DFT results

DFT (PBEsol) gives Ca2ZrPbO6 (R3) a ΔE<sub>f</sub> of -2.6 eV per atom.
PBEsol+DMFT predicts that the cubic CoPtSi(110) surface (F-43m) (thickness t = 7.7 Å) has a largest long-lived d-shell local moment in the paramagnetic state of 0.977 Bohr magnetons, a maximum equal-time d-shell moment of 1.554 Bohr magnetons and a quasiparticle mass enhancement 1/Z of 3.199.
HSE06 hybrid DFT predicts that a neutral Cu vacancy in monoclinic CuGaO<sub>4</sub>Sn<sub>2</sub> (C2/m) (vs. pure elements, 32 atoms/cell) (remark: doubtful: it includes the strain energy of another functional's geometry) has a formation energy E<sub>f</sub> of 1.3 eV.
DFT (PBEsol) gives the tetragonal SnTiZr(100) surface (I4/mmm) (thickness t = 7.9 Å) an average nearest-neighbor distance of 2.819 Å, a vertical distance between the film's topmost and bottommost nuclei of 6.513 Å and a shortest interatomic distance d<sub>min</sub> of 2.676 Å.
PET-OMat-S (machine-learned potential) predicts that cubic Hf<sub>6</sub>In<sub>2</sub>N (Fm-3m) has a Hill shear modulus of 39.03 GPa, an E<sub>Hill</sub> of 106.0 GPa, an elastic constant C<sub>11</sub> of 151.6 GPa, an elastic constant C<sub>12</sub> of 110.9 GPa, an elastic constant C<sub>44</sub> of 60.22 GPa and a Poisson's ratio (Voigt–Reuss–Hill average) of 0.358.
HSE06+D3 gives monoclinic MgMoO<sub>4</sub> (C2/c) a volume of 12 Å^3/atom. Measurements on MgMoO4 (C2/m) find a volume of 13.23 Å³/atom (293 K, diffraction).
HSE06 hybrid DFT gives the AuCu3-type Tl<sub>3</sub>Y(111) surface (thickness t = 8.1 Å) a calculated band-gap energy of 0.0 eV. In experiments on bulk Tl3Y (L1_2, Pm-3m), the band gap is 0 eV (a metal, no gap).
HSE06 hybrid DFT gives the trigonal La<sub>2</sub>Sr(10-10) surface (P-3m1) (thickness t = 13.1 Å) a calculated band-gap energy of 0.0 eV.
PET-OMat-S (machine-learned potential) gives cubic Co<sub>3</sub>Mn<sub>4</sub>Ni (Im-3m) a shear sound speed (polycrystalline) of 3.282 km s⁻¹ and a θ<sub>D</sub>^el of 477.3 K.
HSE06 hybrid DFT gives neutral interstitial Ca in rhombohedral Al<sub>9</sub>CaSr<sub>4</sub> (R-3m) (vs. pure elements, 28 atoms/cell) (remark: doubtful: it includes the strain energy of another functional's geometry) a formation energy E<sub>f</sub> of 0.7 eV.
SCAN0 gives N substituting for O (site 1 of 2) in SrBiO3 (R3) (4.17% N) a calculated HOMO-LUMO gap of 2.409 eV, a total magnetization of the cell of 1 Bohr magnetons and a max. atomic spin moment m<sub>s</sub> of 0.392 Bohr magnetons.
r²SCAN+SOC gives Ba2SrAg (Pnma) a ΔE<sub>f</sub> of -0.1 eV per atom.
HSE06 hybrid DFT predicts that Hf3Zr2TiAg6 (Cmm2) has a ΔE<sub>f</sub> of -0.1 eV per atom.
DFT-LDA gives the tetragonal AsBaBiCu(100) surface (P4/nmm) (thickness t = 10.9 Å) a work function Φ of 4.0 eV.
r²SCAN+D4 predicts that the tetragonal Al<sub>4</sub>GaN<sub>5</sub>(110) surface (I4/m) (thickness t = 13.7 Å) has a surface formation energy of 2.6 J m⁻².
SCAN+rVV10 gives RbBrF2 (R-3m) a calculated largest E<sub>g</sub> near the Fermi energy of 3.360 eV and a calculated HOMO-LUMO gap of 3.360 eV.
HSE06 hybrid DFT gives the monoclinic BiCa<sub>2</sub>F(100) surface (P2<sub>1</sub>/c) (thickness t = 8.8 Å) an average nearest-neighbor distance of 2.504 Å, a vertical distance between the film's topmost and bottommost nuclei of 6.134 Å and a shortest interatomic distance d<sub>min</sub> of 2.236 Å.
r²SCAN+rVV10 predicts that SrZn3 (C2/m) has a density of states within about 0.4 eV of the Fermi energy of 0.446 states/eV per atom.
PET-OMat-S (machine-learned potential) predicts that neutral interstitial Ag in tetragonal AgBiOSe (P4/nmm) (vs. pure elements, 32 atoms/cell) has a formation energy E<sub>f</sub> of 1.3 eV.
r2SCAN meta-GGA gives a neutral Pd vacancy in cubic AgO<sub>8</sub>Pd<sub>6</sub>Y (Pm-3) (32 atoms/cell) an average outward relaxation of the first-neighbor shell around the defect of 0.097 Å and a displacement d<sub>max</sub> of the most displaced host atom of 0.229 Å.
vdW-DF-cx gives Sn substituting for Ga in YPd5Ga (P4/mmm) (1 in 4) (remark: doubtful: it includes the strain energy of another functional's geometry) a substitution energy E<sub>sub</sub> of 0.2 eV.
GW (G0W0 from r²SCAN) gives K substituting for Rb in RbBeCl3 (C2/m) (1 in 6) a calculated largest E<sub>g</sub> near the Fermi energy of 8.301 eV and a calculated HOMO-LUMO gap of 8.301 eV.
HSE06 hybrid DFT predicts that the hexagonal Hf<sub>2</sub>Zr<sub>7</sub>(10-10) surface (P-62m) (thickness t = 14.9 Å) (remark: doubtful: it includes the strain energy of another functional's geometry) has a surface formation energy of 1.9 J m⁻².
DFT-LDA predicts that the (010) surface of Pb4SnS5 (C2/m) (8.3 Å film) has an ionization potential of 4.7 eV.
DFT (PBEsol) gives a film, in (10-10) orientation, of Ca<sub>2</sub>Cu<sub>3</sub> (thickness ≈ 11 Å, Sr substituted for the outermost Ca) an average nearest-neighbor distance of 2.579 Å, a vertical distance between the top and bottom atoms of 9.391 Å and a substituent–host nearest-neighbor distance in the film of 2.964 Å.
DFT-LDA predicts that a 2D form of monoclinic Mo<sub>2</sub>S<sub>3</sub>Se (Pm) (1-layer) has a cleavage energy of 0.3 J m⁻².
r2SCAN meta-GGA gives a neutral H interstitial in orthorhombic Na<sub>3</sub>OPS<sub>3</sub> (Cmc2<sub>1</sub>) (32 atoms/cell) a total magnetization of the cell of 1 Bohr magnetons and a max. atomic spin moment m<sub>s</sub> of 0.128 Bohr magnetons.
r2SCAN meta-GGA predicts that the tetragonal AsGeNb(100) surface (P4/nmm) (thickness t = 8.9 Å) has a work function Φ of 4.6 eV.
DFT (PBEsol) gives a neutral Bi vacancy in triclinic BiIrO<sub>4</sub> (P-1) (36 atoms/cell) a density of states within about 0.4 eV of the Fermi energy of 0.629 states/eV per atom.
optB88-vdW gives ZrS (P4/nmm) a density of states within about 0.4 eV of the Fermi energy of 0.631 states/eV per atom.
r2SCAN meta-GGA gives the neutral vacancy in fcc Zr (vs. pure elements, 27 atoms/cell) a formation energy E<sub>f</sub> of 2.2 eV. In experiments on Zr (β (bcc), Im-3m), the vacancy formation energy is 1.75 eV.
r2SCAN meta-GGA predicts that the (100) surface of Rh3Pd (I4/mmm) (3.8 Å film) has a surface formation energy of 2.3 J m⁻².